{"formula": "HfTiN2BrCl", "sg": "Pm", "xc": "optB88-vdW", "energy of mixing from HfTiN2Cl2 and HfTiN2Br2 in the P21/m structure [meV/atom]": 2.083}
{"formula": "manganese phosphorus trisulfide (MnPS3)", "case": "Va(Mn) (q = 0) in a sheet, 30 atoms per supercell", "xc": "HSE03", "remark": "not the ground state; doubtful: the step to a band edge, which was taken from another method's bands, may not hold here", "computed widest gap near the Fermi level [eV]": 1.485, "computed gap between filled and empty levels [eV]": 0.236}
{"formula": "(001)-oriented monoclinic AlMn2Sb surface", "sg": "P2_1, #4", "case": "t_film = 14.8 Å", "xc": "DFT-PBE", "density of states within about 0.2 eV of the Fermi level [states/eV per atom]": 0.634, "spin polarisation near the Fermi level [%]": -39.58, "largest spin moment on one atom [μB]": 3.305}
{"formula": "indium nitride (InN)", "case": "slab cut parallel to the (11-20) plane, ~7 Å thick, outermost In replaced by Sc", "xc": "DFT-PBEsol", "ionization energy [eV]": 3.81}
{"formula": "rhombohedral Cu3TeS3Cl", "sg": "R3m, #160", "case": "Se(Cl), 1-in-4 replacement", "xc": "DFT-PBEsol", "substitution energy [eV]": 1.44}
{"formula": "(001)-oriented rock-salt lead telluride surface", "case": "t_film = 16.4 Å", "xc": "DFT (LDA)", "remark": "doubtful: it includes the strain energy of another functional's geometry", "surface energy [J/m²]": 0.30}
{"formula": "monoclinic antimony tribromide (SbBr3)", "sg": "C2/m, #12", "expt.": "SbBr3 (P212121): volume = 34.39 Å³/atom (diffraction)", "xc": "PBE+D3(BJ)", "volume [Å³ per atom]": 34.0}
{"formula": "trigonal Si4GeC2Sn", "sg": "P3m1, #156", "xc": "GFN1-xTB (tight binding)", "volume [Å³ per atom]": 17.3}
{"formula": "GeSi2N4", "sg": "P21/m", "xc": "HSE06@PBE", "computed smallest direct gap [eV]": 5.377}
{"formula": "NbMoCN", "sg": "P63mc", "case": "B substituting for C, 1 in 8", "xc": "DFT-PBE", "lattice constant a [Å]": 2.935, "lattice constant c [Å]": 11.56, "mean distance from the doped site to its 6 nearest neighbours [Å]": 2.247, "change in volume per atom [%]": 0.660}
{"formula": "orthorhombic silicon (Si)", "sg": "Cmcm, #63", "expt.": "Si (Fd-3m): volume = 20.02 Å³/atom (300 K, diffraction)", "xc": "DFT-PBE", "volume [Å³ per atom]": 20.5}
{"formula": "tetragonal In8La6ICl", "sg": "I4/m, #87", "xc": "DFT-PBEsol", "formation energy [eV per atom]": -0.87}
{"formula": "beta-Sn3N4", "sg": "P63/m", "case": "(0001) surface, 6.9 Å film", "expt.": "Sn3N4 (Fd-3m): ionisation energy = 5.9 eV (film)", "xc": "DFT-PBEsol", "ionization energy [eV]": 5.27}
{"formula": "HfZrTi3MoN6", "sg": "Cm", "xc": "DFT-r2SCAN", "density of states within about 0.4 eV of the Fermi level [states/eV per atom]": 0.396, "energy of mixing from Hf2Ti3MoN6 and Zr2Ti3MoN6 in the Cm structure [meV/atom]": -0.539}
{"formula": "NaLaHf2O6", "sg": "Imm2", "xc": "DFT-PBEsol", "formation energy [eV per atom]": -3.28}
{"formula": "rock-salt AgCl", "sg": "Fm-3m", "case": "(001) surface, 11.2 Å film", "expt.": "AgCl (Fm-3m): electron affinity = 3 eV", "xc": "DFT-PBE", "electron affinity [eV]": 4.50}
{"formula": "(11-20)-oriented rhombohedral ordered In0.5Ga0.5P surface", "sg": "R-3m, #166", "case": "t_film = 5.7 Å", "xc": "DFT-PBE", "mean distance to the nearest neighbour [Å]": 2.559, "distance between the film's outermost nuclei [Å]": 4.068, "shortest distance between two atoms [Å]": 2.480}
{"formula": "Re3MoO12", "sg": "Im-3m", "case": "neutral O vacancy (next to 2 Re), 32-atom cell, from the pure elements", "xc": "DFT-PBEsol", "remark": "doubtful: it includes the strain energy of another functional's geometry", "formation energy [eV]": 4.37}
{"formula": "monoclinic Mo3TaS6Se2", "sg": "Pm, #6", "case": "N(S) (site 2 of 6), 1-in-12 replacement", "xc": "DFT-PBE", "remark": "doubtful: it includes the strain energy of another functional's geometry", "substitution energy [eV]": 1.11}
{"formula": "orthorhombic VMoW2S8", "sg": "Pmm2, #25", "xc": "PBE+D3(BJ)", "lattice constant a [Å]": 3.150, "lattice constant b [Å]": 11.91, "lattice constant c [Å]": 5.461}
{"formula": "Bi2Te3", "case": "neutral Te vacancy (3-fold site) in a sheet, 35-atom cell", "xc": "DFT-HSE06", "ionization energy [eV]": 5.15}
{"formula": "(110)-oriented bcc iron surface", "case": "t_film = 9.8 Å", "expt.": "Fe (δ, Im-3m): mean surface energy = 2.22 J/m² (high temperature, near melting point)", "xc": "DFT-PBEsol", "surface energy [J/m²]": 2.93}
{"formula": "trigonal ZrSeTe", "sg": "P3m1, #156", "case": "two-dimensional crystal, 1L", "xc": "DFT (LDA)", "density of states within about 0.2 eV of the Fermi level [states/eV per atom]": 0.264}
{"formula": "cubic SrTiO3", "sg": "Pm-3m", "case": "K substituting for Sr, 1 in 7", "xc": "DFT-PBE", "substitution energy [eV]": 4.26}
{"formula": "BiSbSTe2", "sg": "R3m", "xc": "PBE+D3(BJ)", "electron effective mass [electron masses]": 0.12}
{"formula": "(110)-oriented cubic NiVSi surface", "sg": "F-43m, #216", "case": "t_film = 9.6 Å", "xc": "DFT-PBEsol", "remark": "doubtful", "density of states within about 0.2 eV of the Fermi level [states/eV per atom]": 0.737}
{"formula": "monoclinic manganese phosphorus triselenide (MnPSe3)", "sg": "C2/m, #12", "xc": "DFT (LDA)", "magnetic moment [μB per atom]": 0.90}
{"formula": "orthorhombic PZT 50/50 (Pb2ZrTiO6)", "sg": "Pmm2, #25", "case": "Va(Pb) (q = 0), 30-atom supercell, elemental reference states", "xc": "DFT-r2SCAN", "remark": "doubtful: it includes the strain energy of another functional's geometry", "formation energy [eV]": 4.17}
{"formula": "monoclinic VWTiHfO8", "sg": "Pm, #6", "xc": "DFT-PBEsol", "magnetic moment [μB per atom]": 0.18}
{"formula": "SnSiS2Se2", "case": "two-dimensional crystal", "xc": "DFT-PBE", "remark": "doubtful", "electron affinity [eV]": 5.55}
{"formula": "ReMoSe2S2", "case": "two-dimensional crystal", "xc": "DFT-r2SCAN", "work function [eV]": 4.44}
{"formula": "trigonal ordered Hf0.5Zr0.5Se2", "sg": "P-3m1, #164", "case": "S(Se) (site 4 of 4), 1-in-24 replacement", "xc": "PET-OMat-S+D3(BJ) (machine-learned potential)", "substitution energy [eV]": -0.53}